Simulation summary

YbTe in Fm-3m by DFT (PBE) (remark: without LO-TO splitting) -> highest Γ-point phonon frequency 111 cm⁻¹ [measured: zone-centre TO phonon 98 cm⁻¹ (IR)]
Cs2SnP2Se6 in P21/c by HSEsol -> theoretical direct band gap 2.75 eV [measured: band gap 2.06 eV (monoclinic)]
ilmenite nickel(II) titanate, on the r2SCAN+U structure by PBE0 -> theoretical direct band gap 5.06 eV
CaSi2B2O8 in Pnma by r2SCANh -> lattice constant a 8.024 Å, cell parameter along the b axis 7.719 Å, c-axis lattice parameter 8.753 Å [measured: a = 8.037, b = 7.722, c = 8.757 Å (298 K, diffraction, on the paper's own axes)]
smithsonite (zinc carbonate) by MS2 -> polycrystalline shear modulus G 54.1 GPa, Young's modulus of a randomly oriented polycrystal 143 GPa, Poisson coefficient ν in the isotropic approximation 0.321, stiffness matrix element C11 257 GPa, stiffness matrix element C12 120 GPa, stiffness matrix element C13 82.3 GPa
olivine-type beryllium aluminate by r2SCANh -> theoretical bandgap 8.38 eV [measured: band gap 9.0 eV (chrysoberyl, single crystal)]
K2Mn(SO4)2·2H2O in P-1 by revTPSS -> ΔHf -1.41 eV per atom [measured: K2Mn(SO4)2(H2O)2 (phase not stated): formation enthalpy -743.7 kcal/mol, or -1.697 eV/atom (298 K)]
indium(III) bromide in C2/m, No. 12 by r2SCAN meta-GGA -> atomization energy per atom 2.62 eV per atom [measured: cohesive energy 2.59 eV per atom (heats of formation)]
lanthanum hexaboride in Pm-3m, No. 221 by r2SCANh -> stiffness matrix element C33 497 GPa, stiffness matrix element C44 95.7 GPa, stiffness matrix element C66 95.7 GPa [measured: C44 90.1 GPa (single crystal, 300 K, sound velocity)]
kyawthuite (BiSbO4) in C2/c by B3LYP (remark: of the electrons alone, at long wavelengths) -> RI 2.16, birefringence Δn 0.142
C-type lutetia by SCAN -> theoretical bandgap 4.02 eV [measured: band gap 5.5 eV (optical edge)]
2H-tin disulfide in P-3m1, No. 164 by DFT (PBE) (remark: the highest of several in any direction) -> LO phonon frequency at Γ 343 cm⁻¹
chalcopyrite ZnSnP2 in I-42d by r2SCAN0 (remark: of the electrons alone, at long wavelengths) -> RI 2.98, birefringence Δn 0.0129
rock-salt lead(II) sulfide by vdW-DF-cx -> ΔHf -0.58 eV per atom [measured: formation enthalpy -100.4 kJ/mol (298 K)]
paramelaconite (Cu4O3) by BEEF-vdW -> atomic volume 12.7 Å^3/atom [measured: volume 12.09 Å³/atom (diffraction)]
α-quartz-type gallium arsenate by revPBE+D3, Reuss's bound, as under hydrostatic pressure -> bulk modulus K 37 GPa